Simulation summary

When Au1 Mg1 Si2 Sr1 (I-4m2, tetragonal) is calculated with r²SCAN, the c-axis resistivity–mean free path product is 21.70 10⁻¹⁶ Ω m².
When ordered Sn0.125Si0.875 (R3m, rhombohedral) is calculated with r²SCAN (remark: doubtful), the κ_ph ∥ c at room temperature is 20.95 W/m-K.
When P1 S2 Sb3 Se4 (Cm, monoclinic) is calculated with DFT-LDA, the cell volume per atom is 23.9 A^3/atom.
We ran PBEsol+DMFT on Co1 Rh3 S8 (R-3m, rhombohedral) and found that its largest screened d-shell local moment in the paramagnetic phase is 0.162 μB, its maximum equal-time d-shell moment is 1.342 μB and its mass enhancement factor is 1.074.
When Mo1 Se1 Te1 (R3m, rhombohedral) (+1.5% (0001) biaxial strain) is calculated with DFT-LDA, the calculated direct gap E_g,dir is 1.169 eV.
We ran GGA-PBEsol on Ba3 Lu4 O9 (R3, rhombohedral) (+2.4% (10-10) biaxial strain, out-of-plane dimension fixed) (remark: without LO-TO splitting) and found that its ω_max(Γ) is 628 cm⁻¹.
When chalcopyrite silver indium disulfide (I-42d, tetragonal) (+2% [100] uniaxial strain) is calculated with GGA-PBEsol, the strain energy is 0.804 meV/atom and the uniaxial stress (+ tensile, − compressive) is 0.552 GPa.
When Hf3Pt2SSe9 (P3m1) (on the lattice of Hf3Zr2SSe9) is calculated with r2SCAN+rVV10 (remark: without LO-TO splitting), the ω_max(Γ) is 299 cm⁻¹.
We ran GGA-PBEsol on Al2 In1 N3 (Imm2, orthorhombic) (+3.6% (001) biaxial strain) and found that its lowest zone-center optical phonon frequency (negative if imaginary) is 175.1 cm⁻¹, its lattice thermal conductivity at room temperature, averaged over x, y and z is 65.19 W/m-K and its average lattice thermal conductivity of the isotopically pure crystal at room temperature is 65.44 W/m-K.
When Au1 O2 Rb1 (Cmcm, orthorhombic) is calculated with r²SCAN, the unit-cell parameter a is 4.673 Å, the b is 12.28 Å, the lattice parameter c is 6.034 Å, the density is 6.033 g/cc, the average nearest-neighbor distance is 2.209 Å and the average distance from Rb to its 6 nearest neighbors is 2.930 Å. Experimentally, it has a = 4.56, b = 12.3, c = 5.96 Å (on the paper's own axes) and a density of 6.2 g/cm³ (KCuO2 type, X-ray diffraction).
We ran GGA-PBEsol on Sn7C (P-43m) and found that its density of states within about 0.4 eV of the Fermi energy is 0.379 states/eV per atom, its Voigt–Reuss–Hill shear modulus is 16.53 GPa, its E_Hill is 44.80 GPa, its highest zone-center phonon frequency of the computed cell is 431.7 cm⁻¹, its enthalpy of mixing ΔH_mix with respect to pure Fd-3m carbon and Fd-3m tin is 396.7 meV/atom and its Voigt-Reuss-Hill Poisson ratio ν_VRH is 0.355.
We ran SevenNet-0 (machine-learned potential) on Ga3AlP2Sb2 (Cmm2) (+4.5% uniaxial strain along [001], other dimensions held) (remark: without LO-TO splitting) and found that its ω_max(Γ) is 344 cm⁻¹.
When In1 S1 Se1 Y1 (R3m, rhombohedral) is calculated with GGA-PBEsol, the E_form is -1.35 eV atom⁻¹.
We ran PET-OMat-S (machine-learned potential) on Mg2Si2P3Bi (C2) and found that its Voigt–Reuss–Hill shear modulus is 25.76 GPa, its E_Hill is 67.23 GPa, its Voigt-Reuss-Hill Poisson ratio ν_VRH is 0.305, its polycrystalline longitudinal elastic wave velocity v_l is 5.076 km/s, its transverse sound velocity v_t of the polycrystalline aggregate is 2.689 km/s and its θ_D^el is 311.5 K.
We ran PET-OMAD-S (machine-learned potential) on CaCd2C3N6 (C2/m) and found that its cell volume per atom is 13.4 A^3/atom.
When Br1 Cs1 I2 (R-3m, rhombohedral) is calculated with GGA-PBEsol, the conduction-band effective mass is 0.62 mₑ.
We ran PBEsol on HSE06 bands + spin-orbit coupling on ordered Ge0.75Si0.25 (P-4m2, tetragonal) (-1.5% [001] uniaxial strain) (remark: doubtful) and found that its μ_n (directional avg., T = 300 K) is 1811 cm2/V·s, its electron mobility along the stress direction at room temperature is 520.0 cm2/V·s, its mean electron mobility transverse to the applied stress at room temperature is 2457 cm2/V·s, its isotropically averaged hole mobility (T = 300 K) is 4302 cm2/V·s, its μ_p (∥ stress, 300 K) is 6501 cm2/V·s and its mean hole mobility transverse to the applied stress at room temperature is 3203 cm2/V·s. In the lab, Ge0.75Si0.25 (alloy, Fd-3m) shows an electron mobility of 370 cm²/(V s) (2.9e+16 carriers per cm³).
We ran GGA-PBEsol on HfZrSi (Ima2) and found that its lowest zone-center optical phonon frequency (negative if imaginary) is 111.0 cm⁻¹.
When Au1 La2 Li1 O2 Te2 (P-4m2, tetragonal) is calculated with HSE, the calculated direct gap E_g,dir is 2.204 eV and the directionally averaged hole effective mass (harmonic mean) is 0.416 mₑ.
We ran r²SCAN on Cu1 P1 Pt1 Se2 (Cmc21, orthorhombic) and found that its E_form is -0.44 eV atom⁻¹.
We ran HSE06+BSE on Rb2TiF6 (Fm-3m) and found that its binding energy of the lowest Q = 0 exciton is 4.028 eV, its lowest bright exciton energy is 3.755 eV, its reflectivity R(λ = 589 nm) is 4.515 % and its refractive index at 589 nm is 1.540.
We ran GGA-PBEsol on As1 Hf1 Nb1 P1 (P63mc, hexagonal) (at the lattice parameters of HfZrAsP) and found that its density of states within about 0.2 eV of the Fermi energy is 0.469 states/eV per atom.
We ran r²SCAN on N6 Sc5 Y1 (P-3m1, trigonal) and found that its compression modulus is 203 GPa.
We ran r²SCAN on Heusler MnCo2Sn (+1.5% (001) biaxial strain) and found that its lowest zone-center optical phonon frequency (negative if imaginary) is 197.6 cm⁻¹.
When Au2 In4 Ni1 (R-3m, rhombohedral) is calculated with GGA-PBEsol, the cell volume per atom is 21.0 A^3/atom.
We ran HSE on T′-lanthanum copper oxide (-1.5% (100) biaxial strain) and found that its cell volume per atom is 14.1 A^3/atom. Experimentally, unstrained La2CuO4 (Cmce) has a volume of 13.58 Å³/atom (diffraction).
We ran r²SCAN on GeC (R-3m) and found that its cell volume per atom is 12.3 A^3/atom.
When copper aluminum dioxide (I-42d, tetragonal) is calculated with MACE-MPA-0 (machine-learned potential), the cell volume per atom is 11.3 A^3/atom. Experiment gives CuAlO2 (R-3m) a volume of 10.04 Å³/atom (diffraction).
When Hf1 I6 Rb2 (R-3, rhombohedral) is calculated with r²SCAN (remark: doubtful: it includes the strain energy of another functional's geometry), the E_form is -1.56 eV atom⁻¹.
When Cu1 Rh2 Si1 (Fm-3m, cubic) is calculated with PET-OMAD-S (machine-learned potential), the cell volume per atom is 12.3 A^3/atom.
When Al3 As2 P1 (I-4m2, tetragonal) (+0.8% (110) biaxial strain) is calculated with r²SCAN, the strain energy is 1.089 meV/atom and the mean in-plane stress (negative in compression) is 0.987 GPa.
We ran DFT-LDA on Li1 Pd1 Ti1 Tl1 (F-43m, cubic) and found that its directionally averaged hole effective mass (harmonic mean) is 0.972 mₑ.